Simulation summary

According to GFN1-xTB (tight binding), SnSi₆C₇ (#160) (under biaxial strain of +2% in the (0001) plane) has a theoretical smallest direct gap of 2.745 eV.

According to PET-OMAD-S (machine-learned potential), GaInPSb (Pmm2) (-1% biaxial strain in the (001) plane) has a lowest optical phonon at the zone centre (negative if imaginary) of 54.18 cm⁻¹.

At the DFT-PBE level, Mg₂TiGeO₆ (#146) (+1.6% uniaxial deformation along [0001]) shows a theoretical band gap of 3.29 eV.

At the PBE+D3 level, KAgAlF₅ (#47) shows a mean electron effective mass of 0.68 electron masses.

In the lab, WMoS2Se2 (alloy, P63/mmc) shows an optical gap of 1.74 eV (nanostructure, UV-Vis absorbance). At the PBE0@PBE level, WMoS₂Se₂ (#156) shows a theoretical smallest direct gap of 2.799 eV.

At the DFT-r2SCAN level, K₃As₅O₉ (#157) (remark: without LO-TO splitting) shows a highest zone-center phonon frequency of 857 cm⁻¹.

At the DFT-PBEsol level, Mn₂PdZn (#123) shows a density of states within about 0.4 eV of the Fermi level of 0.822 states/eV per atom and a largest spin moment on one atom of 3.382 μB.

According to DFT-PBE, Mg₂TiSiO₆ (#146) (+1% uniaxial deformation along [0001]) has a mean transverse strain of -0.153 %.

At the r²SCAN+D3(BJ) level, SiI₃ (#12) (cell parameters taken from SiBr₃) shows a lowest optical phonon at the zone centre (negative if imaginary) of 31.29 cm⁻¹.

According to SevenNet-l3i5 (machine-learned potential), Sr₂HfSi₂O₈ (#100) has a lowest optical phonon at the zone centre (negative if imaginary) of -50.22 cm⁻¹.

According to r²SCAN+SOC, a two-dimensional (2D) nanosheet of TiSTe (+2% uniaxial strain along the shortest lattice vector) (remark: doubtful) has a density of states within about 0.2 eV of the Fermi level of 0.252 states/eV per atom.

According to PBE+D3(BJ), PbHgTe₂ (#160) has a lowest optical phonon at the zone centre (negative if imaginary) of 16.74 cm⁻¹.

According to DFT-r2SCAN, C₇Si₃ (#160) has a theoretical smallest direct gap of 2.115 eV.

At the DFT-PBE level, Cu₂ZnSnO₄ (#164) (remark: doubtful: the smearing may have much effect on the result) shows a density of states within about 0.2 eV of the Fermi level of 0.576 states/eV per atom and a largest spin moment on one atom of 0.001 μB.

Experiment gives SiC (F-43m) a shear modulus of 192 GPa (zinc blende (3C, beta), quoted earlier experiment), a Young's modulus of 448 GPa (3C), a C11 of 390 GPa (cubic), a C12 of 142 GPa (β, single crystal, 298 K), a C44 of 236 GPa and a Poisson's ratio of 0.21 (beta, polycrystal, 298 K, CVD). At the PET-OMat-S (machine-learned potential) level, 3C-SiC (#216) shows a shear modulus (Hill average) of 185.5 GPa, a Young's modulus (Hill average) of 430.2 GPa, an elastic constant C11 of 384.2 GPa, an elastic constant C12 of 124.1 GPa, an elastic constant C44 of 235.3 GPa and a Poisson's ratio (Hill average) of 0.160.

In the lab, unstrained BaSnO3 (cubic perovskite, Pm-3m) shows a smallest direct gap of 3.5 eV (approximate). At the DFT-PBEsol level, cubic BaSnO₃ ((110) biaxial strain, ε∥ = +2.4%, ε⊥ = 0) (remark: doubtful: the gap is so narrow that the bands may be crossed or inverted) shows a theoretical smallest direct gap of 0.589 eV.